MgCaO2 [R-3m] by rSCAN -> directionally averaged hole effective mass (harmonic mean) 0.951 m_0
In2GaPAs2 [#119] by HSE06 -> theoretical smallest direct gap 0.964 eV
H-phase Ti2AlC by PBEsol -> ρ(300 K) 11.3 μΩ-cm; vs experimental value: resistivity 36 μΩ cm (211 MAX phase, 300 K)
MgZnO2 [#187], -3% biaxial strain in the (0001) plane, other dimensions held by optB88-vdW -> directionally averaged hole effective mass (harmonic mean) 1.004 m_0, strain energy 24.16 meV per atom, mean in-plane normal stress in the tension-positive convention -11.88 GPa
SrCd2As2 [#164] by vdW-DF-C09 -> theoretical smallest direct gap 0.239 eV
ScInN2 [P3m1] by PBEsol on HSE06 bands + spin-orbit coupling -> orientation-averaged electron mobility at 300 K 605.5 cm²/Vs, μn (⊥ c, T = 300 K) 742.4 cm²/Vs, electron mobility (∥ c, 300 K) 331.7 cm²/Vs, average electron mobility μe parallel to the strain plane at 300 K 742.4 cm²/Vs, μe at 300 K (⊥ strained plane) 331.7 cm²/Vs, μh (300 K, directional average) 16.52 cm²/Vs
hcp Cd [P63/mmc], -1.5% biaxial strain in the (10-10) plane by RPBE+D3 (remark: doubtful) -> density of electronic states g(E) within roughly 0.2 eV on either side of the Fermi level 0.302 states/eV per atom, strain energy 2.227 meV per atom
In3N2P [P3m1] by PBE -> density of electronic states g(E) within roughly 0.2 eV on either side of the Fermi level 0.119 states/eV per atom
rock-salt LiBr [#225] by LDA -> GH 22.01 GPa, polycrystalline Young's modulus (Hill) 54.17 GPa, elastic constant C11 62.60 GPa, elastic constant C12 18.97 GPa, elastic constant C44 22.14 GPa; vs experimental value: shear modulus 14.7 GPa (rock salt, 300 K, Hill average of single-crystal elastic constants, ultrasonic pulse), Young's modulus 37.67 GPa (NaCl structure, polycrystal, 298 K, Voigt-Reuss-Hill average of single-crystal constants, from single-crystal elastic constants), C11 39.4 GPa (rocksalt), C12 18.8 GPa (single crystal, 298 K), C44 19.1 GPa (single crystal, 298 K)
Heusler LuNi2Sn [Fm-3m] by PET-OMAD-S (machine-learned potential) -> average volume per atom 15.8 Å^3/atom; vs experimental value: volume 15.97 Å³/atom (diffraction)
rock-salt KBr [#225] by PBEsol -> theoretical VBM–CBM gap 4.33 eV; vs experimental value: band gap 7.4 eV
GaAlAs2 [#166] by PBEsol -> bulk modulus 84 GPa